Calculated properties

otavite (cadmium carbonate) (R-3c) by r2SCAN → theoretical energy gap 3.18 eV
platinum palladium iridium silicide PtPdIr2Si4 (Pm) by MACE-MPA-0 (machine-learned potential) → lowest Γ-point phonon frequency excluding acoustic modes (imaginary reported as negative) 61.86 cm-1
intermetallic In10GaSn (C2), ε_biax = -1.2% in the (001) plane by PBE → DOS within ~0.4 eV of EF 0.466 states/eV per atom, average in-plane normal stress (+ tensile, − compressive) -0.615 GPa
ordered Mg2Sn0.5Si0.5O4 (F-43m) by PBEsol → νH 0.283, speed of sound (longitudinal, polycrystalline) 7.964 km s⁻¹, vt (polycrystal) 4.382 km s⁻¹, θD from elastic constants 665.9 K
FeAlNP (P3m1), keeping the FeAlNAs lattice by HSE06 → net magnetic moment μ 1.16 μB per atom
Nb3CrN4 (Imm2) by RPBE → theoretical energy gap 0.00 eV
intermetallic Zr6NiZn (Pm-3) by PBE → volume 20.2 Å³/atom
WVS2Se2 (P3m1) by PBE+D3(BJ) → volume 18.2 Å³/atom
ordered BaZr0.5Ti0.5O3 (Pmm2), under 6 GPa pressure by PBE → longest O bond length in the first coordination shell 2.114 Å, relative change in volume ΔV/V0 -4.019 %
TiSiGe (C2/m), (001) in-plane biaxial strain of +2.4%, no out-of-plane cell relaxation by PBEsol → average nearest-neighbor distance 2.542 Å, minimum distance from Ti to its nearest neighbors 2.615 Å, longest Ti bond length in the first coordination shell 2.989 Å
indium gallium sulfide InGaS3 (Cm) by PET-MAD-S 1.6+D3(BJ) (machine-learned potential) → volume 21.1 Å³/atom
Mg2AsBr (R3m) by PBE+D3(BJ) → lowest Γ-point phonon frequency excluding acoustic modes (imaginary reported as negative) 46.51 cm-1
silver copper chloride AgCuCl2 (P-4m2) by PBE+D3(BJ) → a 4.446 Å, density ρ 5.168 g/cm^3, average nearest-neighbor distance 2.534 Å
tin zirconium oxide SnZrO3 (Pm-3m), keeping the PbZrO3 lattice by LDA → theoretical energy gap 1.69 eV
GeHfO3 (Amm2) by HSE03 → theoretical energy gap 3.32 eV
Ni4N (tetranickel nitride) (P-43m) by SCAN → DOS within ~0.2 eV of EF 0.872 states/eV per atom
AlF3 (aluminium fluoride) (R-3c), keeping the RhF3 lattice by RPBE → me* 0.65 m₀
intermetallic PtNi3 (C2/m), FM state by AM05 → DOS within ~0.4 eV of EF 1.515 states/eV per atom, spin polarization P close to the Fermi level -55.09 %, largest atomic spin magnetic moment 0.733 μ_B
NaGe3P3 (Pmc21), -1% biaxial strain in the (001) plane by PBE → a 3.633 Å, unit-cell parameter b 8.416 Å, lattice parameter c 10.62 Å, density ρ 3.413 g/cm^3, average nearest-neighbor distance 2.455 Å, minimum distance from P to its nearest neighbors 2.349 Å [expt.: NaGe3P3 (Pmc21): a = 3.628, b = 8.407, c = 10.332 Å (93 K, diffraction, on the paper's own axes)]
ZrTiSiGe (Pmmm) by PBEsol → DOS within ~0.2 eV of EF 0.525 states/eV per atom, ⟨vF⟩ 4.029 10⁵ m/s
CoNiGeSi (Pmc21), uniaxially strained by +3% along [100] by PBE → theoretical energy gap 0.00 eV
SiGe (P-3m1) by LDA → lowest Γ-point phonon frequency excluding acoustic modes (imaginary reported as negative) 72.67 cm-1
B4N3P (Pmm2), under uniaxial strain of +3.6% in the [010] direction, other dimensions fixed by PET-MAD-S 1.6 (machine-learned potential) → strain energy Es 17.70 meV/atom, uniaxial stress σ (positive in tension) 20.82 GPa
LiGaSe2 (R3m), +2.4% shear strain between [1-100] and [0001] by PBE → strain energy Es 0.440 meV/atom, shear stress τ 0.233 GPa